- Hf2In2N (R-3m), on the lattice of Ti2In2N: r²SCAN N(E) within ~0.2 eV of EF 0.348 states/eV per atom, Drude ħω_p (rms average over x, y and z) 4.972 eV, Drude ħω_p (ab-plane component) 5.396 eV, c-axis unscreened plasma energy 3.991 eV, direction-averaged resistivity scaling figure of merit (ρ0λ) 14.38 10⁻¹⁶ Ω m², ρλ perpendicular to the c-axis 13.22 10⁻¹⁶ Ω m²
- RbCrF6 (R-3, No. 148), -3.6% biaxial strain in the (0001) plane: HSE total magnetic moment per atom 0.12 Bohr magnetons per atom
- Ge2C (I-4m2): HISS (remark: without LO-TO splitting) ω_max(Γ) 703 cm-1
- Cd8S6TeSe (Pm): HSE calculated lowest direct bandgap 1.871 eV, directionally averaged hole effective mass (harmonic mean) 0.429 m0
- Zr2AuZn (Pmmm, No. 47): HSE calculated bandgap energy 0.00 eV
- TiNb2Mn3 (P4/mmm, No. 123): optB88-vdW N(E) within ~0.2 eV of EF 0.740 states/eV per atom, maximum local spin moment 0.001 μB
- Mo8CrW (P-1, No. 2): PET-OMat-S (machine-learned potential) volume 15.5 Å3/atom
- ordered Ge0.875Si0.125 (Cm, No. 8), +2.25% shear strain between [100] and [010]: r²SCAN (remark: without LO-TO splitting) ω_max(Γ) 393 cm-1
- RbO2Cl (C2/c): DD-r2SCANH calculated lowest direct bandgap 7.774 eV
- ScV3O6 (R3, No. 146): GGA-PBEsol lowest zone-center optical phonon frequency (negative if imaginary) 195.2 cm-1
- rhombohedral alite (C3S), +0.5% uniaxial strain along [0001]: r²SCAN lowest zone-center optical phonon frequency (negative if imaginary) 69.70 cm-1, mean high-frequency relative permittivity 3.035, directionally averaged long-wavelength refractive index 1.742, ne − no 0.003; vs measured: unstrained Ca3SiO5 (hatrurite, R3m): size of the birefringence 0.006 (at 589 nm, approximate value, natural mineral); unstrained Ca3SiO5 (hexagonal, R3m): refractive index 1.722 (at 589 nm, in the basal plane)
- MgAg2SnS4 (P-42m, No. 111): DFT-LDA volume 22.4 Å3/atom
- NbTiGe (I4/mmm), on the lattice of NbNiGe: r²SCAN calculated bandgap energy 0.00 eV
- Ga4PNAs2 (Pm, No. 6): HSE volume 18.9 Å3/atom
- Cs2MgTiTe4 (I-42m, No. 121): r²SCAN lowest zone-center optical phonon frequency (negative if imaginary) 38.76 cm-1, mean high-frequency relative permittivity 5.325, directionally averaged long-wavelength refractive index 2.308
- IrRh (R-3m, No. 166): GGA-PBEsol volume 13.8 Å3/atom
- ZrAu (P4/mmm, No. 123), on the lattice of TiAu: GGA-PBEsol calculated bandgap energy 0.00 eV
- rutile vanadium(IV) oxide (P42/mnm, No. 136), at 2.5 GPa: BLYP volume 10.1 Å3/atom; vs measured: VO2 (P42/mnm) at ambient pressure: volume 9.77 Å³/atom (diffraction)
- Au2Ag3 (R-3m), on the lattice of Ni2Ag3: rVV10 N(E) within ~0.2 eV of EF 0.247 states/eV per atom
- Pd2In3 (P-3m1, No. 164), +1.2% uniaxial strain along [0001]: MACE-MPA-0 (machine-learned potential) volume 20.7 Å3/atom
- Sc3Si (P63/mmc): PET-OMat-S (machine-learned potential) formation energy from the elements -0.40 eV per atom
- Ti3Ru2Cu (P4/mmm, No. 123): GGA-PBEsol lowest zone-center optical phonon frequency (negative if imaginary) 104.1 cm-1
- CsAlSe2 (C2/c, No. 15): HSEsol calculated lowest direct bandgap 3.665 eV
- Pt2AuCu2 (C2/m, No. 12): r²SCAN formation energy from the elements -0.07 eV per atom